First-principles data

Al2S3 (Cc) by DFT-HSE06 => calculated energy band gap 4.0 eV; vs lab value: Al2S3 (wurtzite): band gap 4.1 eV (298 K)
YZnInTe3 (Cmcm) by r2SCAN+rVV10 => calculated density 5.85 g/cm^3, formation energy ΔE_cp relative to the most competing phases 37 meV per atom, cohesive energy E_c 3.61 eV atom⁻¹
potassium hexafluoroniobate(V) (#132) by DFT-PBE => volume per atom 18 Å3/atom; vs lab value: KNbF6 (P-4c2): volume 16.85 Å³/atom (diffraction)
ScMgAu4 (#123) by DFT-r2SCAN => calculated density 13.15 g/cm^3, formation energy ΔE_cp relative to the most competing phases 28 meV per atom, cohesive energy E_c 3.88 eV atom⁻¹, DOS(E_F) 0.44 per eV per atom
EuTa2O6 (Pnma) by DFT-r2SCAN => calculated density 8.67 g/cm^3, formation energy ΔE_cp relative to the most competing phases -34 meV per atom, cohesive energy E_c 7.19 eV atom⁻¹
CsNiVF6 (#74) by r2SCAN+U => calculated density 4.24 g/cm^3, formation energy ΔE_cp relative to the most competing phases -21 meV per atom
HfTa2W2C5 (#166) by DFT-r2SCAN => calculated density 14.67 g/cm^3, formation energy ΔE_cp relative to the most competing phases 96 meV per atom, cohesive energy E_c 8.11 eV atom⁻¹, DOS(E_F) 0.21 per eV per atom
Ca2VO4 (#62) by r2SCAN+U => formation energy -3.0 eV atom⁻¹
LiBC3 (Cmmm) by DFT-r2SCAN => magnetic moment 0.0 Bohr magnetons per atom
Cs2GeI6 (#225) by DFT-HSE06 => calculated energy band gap 0.3 eV
LiPt3O4 (#223) by DFT-r2SCAN => volume per atom 11 Å3/atom
TiMo2N3 (#194) by DFT-PBE => calculated density 7.80 g/cm^3, cohesive energy E_c 6.38 eV atom⁻¹, DOS(E_F) 0.43 per eV per atom